DFT results

DFT-LDA gives NbW3S8 [P-6m2] (-3% biaxial strain in the (0001) plane, other dimensions held) a density of states within about 0.4 eV of the Fermi level of 0.191 states/eV per atom, an energy relative to the unstrained cell of 32.22 meV/atom and a mean in-plane stress, positive in tension of -10.65 GPa.

LDA (VWN) predicts that anatase (TiO₂) has a hole mass (harmonic mean over directions) of 1.387 m_e. As measured, it has a hole mass of 0.8 m_e (anatase, 298 K).

hybrid DFT (HSE06) predicts that MnNiF₄ [No. 65] (+2.25% biaxial strain parallel to (100)) has a magnetic moment of 0.50 μB/atom.

r2SCAN+D3(BJ) predicts that NbSnS₂Se₂ [No. 8] has a shortest distance from Se to its first shell of neighbours of 2.608 Å and a longest distance from Se to its first shell of neighbours of 2.782 Å.

HSE06@PBE predicts that Nb₂O₅ [No. 10] has a calculated smallest direct gap of 4.324 eV. In experiments on Nb2O5 (orthorhombic, Pbam), the band gap is 3.5 eV.

PET-OMat-S (machine-learned potential) gives Hf2Au [I4/mmm] (+4.5% biaxial strain in the (001) plane, other dimensions held) a lowest optical phonon at the zone centre (negative if imaginary) of 55.95 cm⁻¹.

DFT (PBEsol) predicts that InAl₃P₂As₂ [No. 160] (-1.5% biaxial strain parallel to (0001)) has a hole mass (harmonic mean over directions) of 0.274 m_e, an energy relative to the unstrained cell of 5.282 meV/atom and a mean in-plane stress, positive in tension of -2.489 GPa.

DFT (PBE) gives SrMn2As2 [P-3m1] (-0.8% biaxial strain in the (0001) plane) a largest spin moment on one atom of 3.550 μB, an energy relative to the unstrained cell of 1.334 meV/atom and a mean in-plane stress, positive in tension of -0.861 GPa. Experimentally, unstrained SrMn2As2 (trigonal CaAl2Si2-type, P-3m1) has an ordered moment of 3.6 μB (for Mn, neutron diffraction).

PET-OMat-S (machine-learned potential) predicts that Ta₃Si₅ [No. 47] has a formation energy of -0.21 eV/atom.

MACE-MPA-0 (machine-learned potential) predicts that SrGe₂Si₂ [No. 164] has a formation energy of -0.12 eV/atom.

r2SCAN+rVV10 predicts that NbSeTe [No. 187] has a calculated band gap of 0.00 eV.

DFT (r2SCAN) predicts that IrAgCuIn [No. 47] (-0.75% biaxial strain parallel to (001)) has a lattice constant a of 3.804 Å, a lattice constant b of 3.906 Å, a lattice constant c of 4.198 Å, a density of 12.73 g/cm³, a mean distance to the nearest neighbour of 2.726 Å and a shortest distance from Ir to its first shell of neighbours of 2.726 Å.